| compound | symmetry | case | theory | remark | result | measured |
|---|---|---|---|---|---|---|
| BaAg₂SiS₄(010) surface | I222, no. 23 | - | r2SCAN meta-GGA | - | ionization potential 5.29 eV | - |
| perovskite HoGaO₃ | - | - | r2SCAN meta-GGA | - | V/N 10.9 A^3/atom | - |
| X2-Y2SiO5 | C2/c | Bi on Si's site | the study of a defect (r2SCAN, along one configuration coordinate) | - | defect emission linewidth (FWHM) at T = 300 K 0.70 eV; defect Huang-Rhys factor S 20.2 | - |
| ordered Mg₀.₇₅Cd₀.₂₅S | R-3m, no. 166 | - | HSE06 hybrid DFT | - | calculated direct gap E_g^dir 3.33 eV | - |
| calcium magnesium oxide Ca₄MgO₅ | I4, no. 79 | - | r2SCAN+rVV10 | - | K_0 120 GPa | - |
| sodium gallium sulfide Na₃GaS₃ | P2₁/c, no. 14 | (10-2) surface plane, another cut | r2SCAN meta-GGA | - | surface energy σ 0.38 J m⁻² | - |
| intermetallic Dy₆Co₂Sn | Immm, no. 71 | - | r2SCAN+rVV10 | - | theoretical density 9.12 g cm⁻³; decomposition energy ΔE_d (compound minus competing phases) 33 meV per atom; density of states at the Fermi energy 0.64 per eV per atom | - |
| rubidium magnesium fluoride Rb₄Mg₃F₁₀ | I4/mmm, no. 139 | - | r2SCAN meta-GGA | - | K_0 60 GPa | - |
| Gd3InN | Pm-3m | (100) surface | RPBE | on the Gd2N side of (100), next to Gd | dissociative chemisorption energy of N₂ with fragments on neighbouring sites at the RPBE level -2.80 eV | - |
| Cu₁₆Hg₇RuSi₈Te₂₄S₈ | Cm, no. 8 | - | r2SCAN+rVV10 | - | V/N 24.9 A^3/atom | - |
| SrSi₂O₅ | Cmce, no. 64 | - | r2SCAN meta-GGA | - | magnetization M 0.00 μ_B/atom | - |
| β-BaZn2As2 | I4/mmm | - | r2SCAN meta-GGA | - | magnetization M 0.00 μ_B/atom | - |
| CoP2 | P21/c | - | HSE06 hybrid DFT | - | calculated direct gap E_g^dir 0.77 eV | band gap = 0.34 eV (powder, temperature dependence of resistivity) |
| Bi2AlS4Br | Pm | - | HSE06 hybrid DFT | - | calculated direct gap E_g^dir 2.67 eV | - |
| thorium aluminum germanide Th₄AlGe | I422, no. 97 | (110) surface plane | RPBE | on the second side of (110), next to Th | RPBE activation energy for N₂* dissociation 0.80 eV; N₂ dissociation TS energy (RPBE) -1.795 eV; dissociative chemisorption energy of N₂ with fragments on neighbouring sites at the RPBE level -4.16 eV | - |
| strontium lutetium mercury oxide Sr₁₁Lu₂₄HgO₄₈ | Imm2, no. 44 | - | TASK | - | calculated E_g 2.87 eV | - |
| Ba₅Ge₂N₆ | P2₁2₁2₁, no. 19 | - | r2SCAN meta-GGA | - | E_f -0.72 eV per atom | - |
| Zn₃TeS₂(116) surface | I-4m2, no. 119 | - | r2SCAN+rVV10 | - | ionization potential 5.78 eV | - |
| rubidium zinc sulfide Rb₂Zn₃S₄ | Ibam, no. 72 | - | r2SCAN meta-GGA | - | K_0 33 GPa | - |
| Cs₁₆TeF₁₅ | Fm-3m, no. 225 | - | r2SCAN meta-GGA | - | theoretical density 4.98 g cm⁻³; decomposition energy ΔE_d (compound minus competing phases) 153 meV per atom; cohesion energy 3.41 eV per atom; density of states at the Fermi energy 0.00 per eV per atom | - |
| Hf3ZrO8 | I-42m | - | HSE06 hybrid DFT | - | calculated E_g 6.15 eV | - |
| magnesium indium gallium telluride MgInGaTe₄ | I-4, no. 82 | (102) surface plane | r2SCAN+rVV10 | - | surface energy σ 0.52 J m⁻² | - |
| thulium iron silicide TmFe₃Si₂ | Pmmn, no. 59 | - | r2SCAN meta-GGA | 4f moments left out | largest atomic magnetic moment 2.83 μ_B; magnetic polarization J 0.72 T; unsigned degree of spin polarisation at E_F 1 % | - |
| lithium vanadium oxide Li₃VO₄ | Pmn2₁, no. 31 | (010) surface plane, atoms: as cut | r2SCAN+rVV10 | - | semi-local DFT ionization potential (IP) 6.22 eV; semi-local DFT electron affinity (EA) 1.78 eV | - |
| manganese gallium selenide Mn₂Ga₂Se₅ | P-3m1, no. 164 | - | r2SCAN+rVV10 | - | V/N 22.9 A^3/atom | - |
| Cd8Al8Sb8Te7Se | P1 | (011) surface | r2SCAN meta-GGA | - | surface energy σ 0.55 J m⁻² | - |
| Zn₃As₂O₆(121) surface | Pbam, no. 55 | - | r2SCAN meta-GGA | - | surface energy σ 0.58 J m⁻² | - |
| Pd5S2 | C2/c | - | r2SCAN meta-GGA | - | theoretical density 9.28 g cm⁻³; decomposition energy ΔE_d (compound minus competing phases) 59 meV per atom; cohesion energy 4.01 eV per atom; density of states at the Fermi energy 0.54 per eV per atom | - |
| intermetallic Ca₄ZnIn₃ | P4/mmm, no. 123 | - | r2SCAN meta-GGA | - | magnetization M 0.00 μ_B/atom | - |
| WMo | Cmmm | (130) surface | r2SCAN meta-GGA | - | surface energy σ 3.58 J m⁻² | - |
| thallium neodymium selenide TlNdSe₂ | R-3m, no. 166 | gap: HSE06, wavelength: 589, thickness: 500 | r2SCAN with independent particles and HSE06's gap, at long wavelengths | - | index of refraction n(λ → ∞) at the independent-particle level 2.72; IPA birefringence Δn(0) in the static limit 0.031 | - |
| orthorhombic Y₂TiO₅ | Pnma, no. 62 | phosphorus interstitial defect | the study of a defect (r2SCAN, against HSE06's band edges) | - | E_form (mid-gap Fermi level, growth conditions favoring the defect) 1.60 eV; midgap interstitial formation energy E_form relative to the elemental phase 1.51 eV | - |